Calculated properties

Q: What does r²SCAN give for orthorhombic In2Ga2AsBi3 in Imm2 (at 0.5 GPa)?
A: The calculated energy band gap is 0.00 eV.

Task: estimate the GGA-PBEsol result for tetragonal MoNi in P4/mmm (-0.8% equibiaxial strain in (001)).
Answer: calculated energy band gap 0.00 eV

Q: What does GGA-PBEsol give for trigonal Ti2NbAlC2 in P3m1 (at 12 GPa)?
A: The calculated energy band gap is 0.00 eV.

Q: What does HSE06@PBE give for tetragonal KLaSn2O6 in P4/mmm (at 2.5 GPa)?
A: The calculated energy band gap is 2.93 eV.

Task: estimate the GW (G0W0 from PBE) result for SnGe3SSe3 in Pm (+3% uniaxial strain along [001]).
Answer: calculated energy band gap 0.71 eV

Q: What does GGA-PBEsol give for Zr2CoNiIn in Cmmm (-1.5% biaxial strain in the (001) plane)?
A: The calculated energy band gap is 0.00 eV.

Task: estimate the r²SCAN result for a two-dimensional structure of MoSSe (biaxial in-plane strain ε = +1%).
Answer: calculated energy band gap 1.35 eV

Q: What does HSE03 give for rhombohedral Ge5Si9 in R3m?
A: The calculated energy band gap is 0.76 eV.

Task: estimate the PBE0@PBE result for rhombohedral H2TaNbO6 in R3.
Answer: calculated energy band gap 4.93 eV

Q: What does GGA-PBEsol give for monoclinic TaNbS5 in P2/m?
A: The calculated energy band gap is 0.00 eV.

Task: estimate the PBE+D3 result for AuInCl4 in R-3m.
Answer: calculated energy band gap 0.98 eV

Q: What does PBE0@PBE give for In2Ga2Se3Te in P3m1?
A: The calculated energy band gap is 1.53 eV.

Q: What does GGA-PBE give for rhombohedral MnHgTe2 in R3m (remark: not the ground state)?
A: The calculated energy band gap is 0.00 eV.

Q: What does HSE give for ScTlS2 in P63/mmc (+1.8% shear strain between [0001] and [1-100])?
A: The calculated energy band gap is 1.44 eV.
In experiments on unstrained ScTlS2 (P63/mmc), the band gap is 1.51 eV (optical).

Q: What does HSE give for MnIn2O4 in Fd-3m (+1.5% biaxial strain in the (001) plane)?
A: The calculated energy band gap is 2.03 eV.

Task: estimate the GGA-PBE result for Ge7Si in Amm2 (+4.5% shear strain between [001] and [100]).
Answer: calculated energy band gap 0.00 eV